## Au₃Ca₄Rh(101̄0) in R3̄m, 7.2 Å film
DFT-PBEsol results
theoretical bandgap: 0.00 eV

## PoRa(110) in Fm3̄m, 12.9 Å film
HSE12 results
theoretical bandgap: 1.68 eV

## zinc diarsenide (ZnAs₂) in P4₃2₁2, (001)-oriented surface, 9.7 Å film
DFT-r2SCAN results
theoretical bandgap: 1.34 eV
experimental value: bulk ZnAs2 (P21/c): band gap = 0.98 eV (300 K, exciton line in transmission plus binding energy)

## Co₆CuNi₃(010) in Amm2, 12.3 Å film
DFT-PBEsol results
theoretical bandgap: 0.00 eV

## CaPd₅Sc₄, (110) film, about 9 Å thick (on the ordered crystal's own axes), with La for the outermost Ca
DFT-r2SCAN results
theoretical bandgap: 0.00 eV

## BaGeN₂ in I4̄2d
DFT-HSE06 results
theoretical bandgap: 3.73 eV

## Sr3HfRu2O9 in P-3m1
SCAN+rVV10 results
theoretical bandgap: 0.00 eV

## Se₆TaZr₂ in C2/m
HSE06+D3(BJ) results
theoretical bandgap: 0.00 eV

## Ti2PS2 in R-3m, sheet, 1 layer
HISS results
theoretical bandgap: 0.00 eV

## scheelite-type potassium perruthenate(001), 12.6 Å film
PBEsol+DMFT results
theoretical bandgap: 0.00 eV

## As₂Ba₂Pt(010) in C2/m, 8.5 Å film
DFT-r2SCAN results
theoretical bandgap: 0.00 eV

## NiPTa₄(101) in P4/mcc, 3.8 Å film
DFT-r2SCAN results
theoretical bandgap: 0.00 eV

## C₄SiTaTi₂(112̄0) in P3m1, 8.2 Å film
r²SCAN+D3(BJ) results
theoretical bandgap: 0.00 eV

## B₂BaIrRh in I4̄m2
DFT-HSE06 results
theoretical bandgap: 0.00 eV

## AgSb₄Sn₅(100) in I4/mmm, 6.0 Å film
DFT-HSE06 results
theoretical bandgap: 0.00 eV

## Au₅CoSn₂ in Pm
HISS results
theoretical bandgap: 0.00 eV

## AuInZr(110) in F4̄3m, 20.4 Å film
DFT-HSE06 results
theoretical bandgap: 0.00 eV

## ThPt2B2C in I4/mmm, (100) surface, 3.8 Å film
r²SCAN+SOC results
theoretical bandgap: 0.00 eV
experimental value: bulk ThPt2B2C (I4/mmm): band gap = 0 eV (a metal, no gap)

## Ga₄Mn₃(0001) in R3̄m, 13.0 Å film
HISS results
theoretical bandgap: 0.00 eV

## MoS₇Se₃W₄ in Cm, sheet, 1 layer
HSEsol+SOC results
theoretical bandgap: 1.95 eV

## AuCaIn₂(110) in Cmcm, 8.4 Å film
DFT-HSE06 results
theoretical bandgap: 0.00 eV
experimental value: bulk AuCaIn2 (Cmcm): band gap = 0 eV (metallic, no gap)

## BiSbS2I2 in Pmn21, sheet, 1 layer
HSE06@PBE results
remark: doubtful: the k-points may have missed a band edge, or a crossing of bands
theoretical bandgap: 2.44 eV

## Ag3MnF7 in Cm, (010) surface, 7.1 Å film
DFT-HSE06 results
theoretical bandgap: 2.88 eV

## As₅P in Aem2, sheet, 1 layer
HSEsol results
theoretical bandgap: 1.05 eV